Simulation summary

Crystal	Symmetry	observed	Functional	Remark	V/N [Å3/atom]
Pt4Sr2GeSb3	#115	-	PBEsol	-	22
Zr4C3O	Cmmm	-	BEEF-vdW	-	13
In12Os3Fe	#38	-	PET-OMat-S (machine-learned potential)	-	23
Al3NiRh2	#123	-	SevenNet-0 (machine-learned potential)	-	13
ordered SnTe0.25S1.75	#42	-	r²SCAN+D3(BJ)	-	27
CrBaS2	#129	-	SevenNet-l3i5 (machine-learned potential)	-	25
geikielite (TiMgO3)	-	volume = 10.25 Å³/atom (diffraction)	r2SCAN	-	10
VSi2	#70	VSi2 (P6422): volume = 12.82 Å³/atom (diffraction)	r2SCAN	-	14
AgSrO2	#12	-	PBEsol	-	15
WTiZrTe6	#149	-	vdW-DF3-opt2	-	27
InY4Se3	#139	-	r²SCAN+D3(BJ)	-	25
L12 ScAl3	Pm-3m	-	MACE-MPA-0 (machine-learned potential)	-	17
Ag4Al5	P-1	-	EAM (force field)	-	17
Ga2MgSr2As4	#12	-	SevenNet-0 (machine-learned potential)	-	25
AgAuPdLa	#160	-	PBEsol	-	21
CoLa2Ba2Te2O12	#148	-	HSE06	-	14
KNaAsH	P3m1	-	BLYP	-	27
B5P2AsBiSb	#1	-	PET-MAD-S 1.6 (machine-learned potential)	-	15
SnWS4	#59	-	LDA	doubtful: it relaxed to a cell whose proportions differ from the given one's by over 8%	20
InSb2Se	#2	-	PET-OMat-S (machine-learned potential)	-	36
Bi2Hg	#164	-	PET-MAD-S 1.6 (machine-learned potential)	-	33
Ba6SbAsCl2Br4	#139	-	PBEsol	-	40
Ga6P5As	C2	-	PET-OMAD-S (machine-learned potential)	-	21
In4GaP2Sb3	#8	-	PET-MAD-S 1.6 (machine-learned potential)	-	30
cubic CdO2	#205	-	WC	-	13
Cd3S2Te	#156	-	PBEsol	-	28
Bi2InAlRb2H2	#6	-	PBEsol	-	29
rock-salt CdTe	Fm-3m	CdTe (F-43m): volume = 34.01 Å³/atom (diffraction)	r2SCAN	-	28
Co2PdIrSi2	#99	-	HSE06	doubtful	13
HgCd2S3	#36	-	HSE06	-	26
PtIr5Mo2	#38	-	LDA	-	14
Rh10CrV	#8	-	r2SCAN	-	13